Calculated properties

Cr4FeKSe8 (#216)
functional: DFT-r2SCAN
splitting of the conduction edge between the spins: 1.40 eV

Y2NH3 (I-42d)
functional: DFT-r2SCAN
formation energy: -1.07 eV per atom

Al3O7P (#160)
functional: DFT-r2SCAN
magnetic moment: 0.00 μB per atom

MoBa2O4 (#71)
functional: r²SCAN+U
density: 6.52 g/cm³
energy above competing phases: 6 meV/atom
states at Fermi level: 0.11 per eV per atom

AuCa2LiP2 (#187)
functional: r²SCAN+rVV10
density: 4.82 g/cm³
energy above competing phases: 26 meV/atom
cohesive energy: 3.91 eV/atom

Ni7O8 (Fm-3m), transition: Néel
functional: r²SCAN+U fit to orders
Curie-Weiss temperature by the fit to orders: -418 K
magnon bandwidth by the fit to orders: 114 meV
magnon speed by the fit to orders: 38.8 km/s

VFe2F6 (#12)
functional: r²SCAN+U
magnetic moment: 0.56 μB per atom

barium metaborate (#19)
functional: DD-r²SCANH with spin-orbit coupling
excess of the least direct gap over the band gap by DD-r2SCANH: 0.15 eV

In5CoLu (#123)
functional: DFT-r2SCAN
bulk modulus: 79 GPa

NbMnAsO2 (#40)
functional: DFT-r2SCAN
volume: 15.4 Å³ per atom

Mg5Se4I2 (P-3m1)
functional: r²SCAN+rVV10
formation energy: -1.39 eV per atom

platinic bromide (#88)
functional: r²SCAN+rVV10
density: 6.01 g/cm³
energy above competing phases: -59 meV/atom
cohesive energy: 2.73 eV/atom
measured: PtBr4 (Pbca): cohesive energy = 2.43 eV per atom (heats of formation)

ThSiN3 (#14)
functional: DFT-HSE06
theoretical band gap: 1.60 eV

ScNiAl2 (Pnma)
functional: DFT-PBE
volume: 16.1 Å³ per atom

Ni2Lu Laves phase
functional: DFT-r2SCAN
volume: 14.3 Å³ per atom
measured: volume = 14.81 Å³/atom (diffraction)

Na11Mn8As9O4 (#3)
functional: DFT-r2SCAN
density: 3.76 g/cm³
energy above competing phases: 60 meV/atom
cohesive energy: 3.28 eV/atom